When MgCd2ZnSO3 (Pm, #6) is calculated with HSE06 hybrid DFT, the lowest optical phonon at the zone centre (negative if imaginary) is 66.28 cm⁻¹.
We ran DFT (PBEsol) on In4Al3N7 (R3m, #160) and found that its lowest optical phonon at the zone centre (negative if imaginary) is 45.47 cm⁻¹.
When B2AsSb (P-4m2, #115) (+4.5% [100]/[001] shear strain) is calculated with r2SCAN meta-GGA, the lowest optical phonon at the zone centre (negative if imaginary) is 160.9 cm⁻¹, the mean lattice thermal conductivity at 300 K is 271.7 W/(m K), the lattice thermal conductivity across the c axis at 300 K is 308.9 W/(m K), the lattice thermal conductivity along the c axis at 300 K is 197.3 W/(m K) and the mean lattice thermal conductivity at 300 K with a single isotope of each element is 358.4 W/(m K).
We ran r2SCAN meta-GGA on Cu8Ag (I4/mmm, #139) and found that its lowest optical phonon at the zone centre (negative if imaginary) is 118.8 cm⁻¹.
We ran DFT (PBEsol) on ordered Ga0.2Al0.8P0.2Sb0.8 (R3m, #160) (+1% (0001) biaxial strain) and found that its lowest optical phonon at the zone centre (negative if imaginary) is 35.98 cm⁻¹.
We ran MEAM (force field) on dhcp palladium (P6_3/mmc, #194) and found that its lowest optical phonon at the zone centre (negative if imaginary) is 62.03 cm⁻¹.
When Cs4Mg2SnSi (Amm2) is calculated with HSE06 hybrid DFT, the lowest optical phonon at the zone centre (negative if imaginary) is 31.93 cm⁻¹.
We ran PET-OMAD-S (machine-learned potential) on La2PdIrGa4 (Amm2, #38) (remark: doubtful: it relaxed to a cell whose proportions differ from the given one's by over 8%) and found that its lowest optical phonon at the zone centre (negative if imaginary) is -140.7 cm⁻¹.
We ran DFT (PBEsol) on Ba2ZrSnO6 (Fm-3m, #225) (remark: doubtful: two programs disagree under PBEsol) and found that its lowest optical phonon at the zone centre (negative if imaginary) is 34.99 cm⁻¹.
We ran HSE06 hybrid DFT on Pb4CdSe2Te3 (R3m) and found that its lowest optical phonon at the zone centre (negative if imaginary) is 26.05 cm⁻¹.
When K2PtO2 (Cmc2_1, #36) is calculated with r2SCAN meta-GGA, the lowest optical phonon at the zone centre (negative if imaginary) is 18.23 cm⁻¹, the mean electronic relative permittivity is 3.930 and the long-wavelength refractive index (mean over directions) is 1.982.
We ran DFT (PBEsol) on Ti2AuH2 (I4/mmm, #139) and found that its lowest optical phonon at the zone centre (negative if imaginary) is 136.6 cm⁻¹.
We ran AM05 on LuAgO (P4/nmm) and found that its lowest optical phonon at the zone centre (negative if imaginary) is 48.18 cm⁻¹.
When Cs2AlH5 (P4/mmm, #123) is calculated with r2SCAN meta-GGA, the lowest optical phonon at the zone centre (negative if imaginary) is 53.67 cm⁻¹, the mean electronic relative permittivity is 3.020, the long-wavelength refractive index (mean over directions) is 1.738 and the birefringence (extraordinary less ordinary index) is 0.113.
We ran DFT (PBEsol) on MgHg5S2Te4 (P3m1, #156) and found that its lowest optical phonon at the zone centre (negative if imaginary) is 12.84 cm⁻¹.
When Nb4Ni (Fmmm) (at 12 GPa) is calculated with DFT (PBEsol), the lowest optical phonon at the zone centre (negative if imaginary) is 80.64 cm⁻¹.
We ran r2SCAN meta-GGA on GaS (gallium(II) sulfide) (Pnnm, #58) and found that its lowest optical phonon at the zone centre (negative if imaginary) is 67.62 cm⁻¹, its mean lattice thermal conductivity at 300 K is 10.84 W/(m K) and its mean lattice thermal conductivity at 300 K with a single isotope of each element is 10.95 W/(m K). In the lab, GaS (P63/mmc) shows a thermal conductivity of 10 W/(m K) (single crystal, in the basal plane, 295 K, steady-state heat flow).
When MgCl2 (magnesium dichloride) (P4_2/mnm, #136) is calculated with DFT (PBEsol), the lowest optical phonon at the zone centre (negative if imaginary) is 13.62 cm⁻¹.
When Mn2CoGe (F-43m) (+1.5% uniaxial strain along [001], other dimensions held) is calculated with DFT (PBEsol) (remark: doubtful), the lowest optical phonon at the zone centre (negative if imaginary) is 208.2 cm⁻¹.
We ran DFT (PBEsol) on Cu2Zn4AlSi (P-6m2, #187) and found that its lowest optical phonon at the zone centre (negative if imaginary) is 47.45 cm⁻¹.
We ran HSE06+D3(BJ) on TaSe2 (tantalum diselenide) (R-3m, #166) (+2.25% [1-100]/[11-20] shear strain) and found that its lowest optical phonon at the zone centre (negative if imaginary) is 157.9 cm⁻¹.
When TiCo2Al2 (I4/mmm, #139) (under an applied pressure of 2 GPa) is calculated with MACE-MPA-0 (machine-learned potential) (remark: doubtful: it relaxed to a cell whose proportions differ from the given one's by over 8%), the lowest optical phonon at the zone centre (negative if imaginary) is 170.0 cm⁻¹.
We ran DFT (PBEsol) on ordered In0.6Ga0.2Al0.2N (R3m, #160) (biaxially strained by +3% in the (10-10) plane, cell otherwise fixed) and found that its lowest optical phonon at the zone centre (negative if imaginary) is 59.73 cm⁻¹.
We ran HSE06 hybrid DFT on Co2In3 (P-3m1, #164) (remark: doubtful) and found that its lowest optical phonon at the zone centre (negative if imaginary) is 82.94 cm⁻¹.